Calculations on In₃GaP₄ (Pmm2) with PBEsol yield a frequency of the lowest Γ-point optical mode (negative values denote imaginary frequencies) of 61.38 1/cm, an orientation-averaged phonon thermal conductivity at room temperature of 36.74 W/(m·K) and an average lattice thermal conductivity of the isotopically pure crystal at room temperature of 37.30 W/(m·K).
Calculations on SrVNO2 (Ima2) with r2SCAN yield a cell volume per atom of 12 Å³ per atom.
With MACE-MPA-0 (machine-learned potential), we obtain for CsKGeCl₆ (F4̄3m) a heat of formation of -1.5 eV per atom.
With N12-SX, we obtain for GaAlNAs (P222₁) (biaxially strained by +2% in the (010) plane) a calculated bandgap energy of 0.0 eV.
Calculations on BaCaAg4Sn4 (Cmmm) with PBEsol yield a cell volume per atom of 25 Å³ per atom.
With LDA, we obtain for La3YTe4F4 (P2/m) a directionally averaged hole effective mass (harmonic mean) of 0.377 mₑ.
With PET-OMat-S (machine-learned potential), we obtain for In₂Ga₂AlAs₅ (I4̄m2) (remark: without LO-TO splitting) a maximum zone-center phonon frequency (no LO-TO splitting) of 347 1/cm.
Calculations on NaLi₃B₂F₁₀ (C2/m) with PBEsol yield an average ε_∞ of 1.852 and a long-wavelength index of refraction (isotropic average) of 1.361.
With PBE0, we obtain for SrCaAuSb (F4̄3m) a calculated bandgap energy of 1.2 eV.
Calculations on TiVInC (P6̄m2) with HSE06 yield a DOS near E_F (about ±0.2 eV) of 0.300 states/eV per atom.
With HSE06, we obtain for ZrSi₂C₃ (Imm2) a calculated E_g (direct) of 1.087 eV.
With vdW-DF3-opt2, we obtain for RuPt (P4/mmm) (shear strain of +5.4% between the [100] and [001] directions) a frequency of the lowest Γ-point optical mode (negative values denote imaginary frequencies) of 138.6 1/cm.
Calculations on CsNaPH (P3m1) (at 2 GPa) with r2SCAN (remark: without LO-TO splitting) yield a maximum zone-center phonon frequency (no LO-TO splitting) of 2260 1/cm.
With PBEsol, we obtain for HfNiCuSi₂ (I4̄m2) (remark: without LO-TO splitting) a maximum zone-center phonon frequency (no LO-TO splitting) of 531 1/cm.
With r²SCAN+SOC, we obtain for InCu₃ (P6̄m2) a heat of formation of 0.2 eV per atom.
Calculations on BaCaCO3F2 (P63/mmc) with r²SCAN+D4 (remark: without LO-TO splitting) yield a maximum zone-center phonon frequency (no LO-TO splitting) of 1479 1/cm.
As measured, unstrained PdSe2 (Pbca) has a volume of 21.20 Å³/atom (diffraction). With optPBE-vdW, we obtain for PdSe₂ (Pbca) (+1% uniaxial deformation along [100]) a cell volume per atom of 21 Å³ per atom.
Calculations on Ni₉Cu₂Ag (C2/m) with LDA (remark: doubtful: it includes the strain energy of another functional's geometry) yield a ΔH_mix relative to Ni₃Cu (R3̄m) and Ni₃Ag (R3̄m) of 4.568 meV/atom.
With PBEsol, we obtain for CsScTe2 (P63/mmc) (remark: without LO-TO splitting) a maximum zone-center phonon frequency (no LO-TO splitting) of 241 1/cm.
With AM05, we obtain for SrCaO₂ (R3̄m) a heat of formation of -2.9 eV per atom.
Calculations on GaPSe4 (P-42c) with HSE06+D3 yield a cell volume per atom of 29 Å³ per atom.
Calculations on Zn₆S₂TeSe₃ (P1) with r2SCAN yield a longest Te–X distance (X = first-shell neighbor) of 2.602 Å.
When SnO2 (P42/mnm) is measured, the volume is 11.91 Å³/atom (diffraction). Calculations on anatase-type SnO₂ (I4₁/amd) with SCAN yield a cell volume per atom of 14 Å³ per atom.
With rVV10, we obtain for Sr₂SnI₆ (C2/m) (+3% biaxial strain in (001), no Poisson relaxation) (remark: without LO-TO splitting) a maximum zone-center phonon frequency (no LO-TO splitting) of 134 1/cm.
Calculations on ScZrTi₂P₂ (I4mm) with LDA yield a DOS near E_F (about ±0.2 eV) of 0.756 states/eV per atom.
Calculations on BSi₂As (I4̄2d) (at 4.5 GPa) with r²SCAN0 yield a calculated E_g (direct) of 1.333 eV.
With PBEsol, we obtain for CoPdAg₂In (P3m1) a DOS near E_F (about ±0.2 eV) of 1.065 states/eV per atom, a spin polarization ratio near the Fermi energy of -63.55 %, a shear modulus (VRH average) of 18.92 GPa, a Hill Young's modulus E_H of 53.77 GPa, a stiffness matrix element C11 of 145.9 GPa and a stiffness matrix element C12 of 115.7 GPa.
With HSE06+D3, we obtain for HgAlSCl (P3m1) (remark: without LO-TO splitting) a maximum zone-center phonon frequency (no LO-TO splitting) of 603 1/cm.
Calculations on SrCa₄CdTe₆ (C2/m) with HISS+SOC (remark: without LO-TO splitting) yield a maximum zone-center phonon frequency (no LO-TO splitting) of 206 1/cm.
Calculations on CdGaSbTe (R3m) (+2.25% biaxial strain in (0001), no Poisson relaxation) with r2SCAN yield an average nearest-neighbour interatomic distance of 2.741 Å, a shortest bond length from Te to its first coordination sphere of 2.700 Å and a longest Te–X distance (X = first-shell neighbor) of 2.856 Å.
Calculations on BaInGeH (P3m1) (using the SrInGeH cell parameters) with r2SCAN yield a frequency of the lowest Γ-point optical mode (negative values denote imaginary frequencies) of 102.9 1/cm.
Calculations on CaV₂PdO₈ (P3̄) with PET-MAD-S 1.6 (machine-learned potential) yield a shear modulus (VRH average) of 33.22 GPa, a Hill Young's modulus E_H of 80.68 GPa, a stiffness matrix element C11 of 69.67 GPa, a stiffness matrix element C12 of 12.28 GPa, a stiffness matrix element C13 of 48.04 GPa and a stiffness matrix element C33 of 129.0 GPa.